C15 NdPt2: theory against experiment

Volume
- measured: 18.98 Å³/atom (diffraction)
- calculated, r2SCAN-L: 19.84 Å³/atom
- calculated, DFT-LDA: 18.59 Å³/atom
- calculated, GGA-PBE: 19.82 Å³/atom
- calculated, PBE0: 19.32 Å³/atom
- calculated, r2SCAN meta-GGA: 19.45 Å³/atom
- calculated, revTPSS: 19.02 Å³/atom
- calculated, HSEsol: 18.81 Å³/atom
- calculated, SCAN: 18.9 Å³/atom
- calculated, vdW-DF3-opt2: 19.38 Å³/atom
- calculated, optB86b-vdW: 19.38 Å³/atom
- calculated, MACE-MPA-0 (a learned potential that was trained on PBE), at its own relaxed structure and not DFT's: 19.83 Å³/atom
- calculated, HSE06 hybrid DFT: 19.31 Å³/atom
- calculated, B3LYP: 20.34 Å³/atom
- calculated, GGA-PBEsol: 18.96 Å³/atom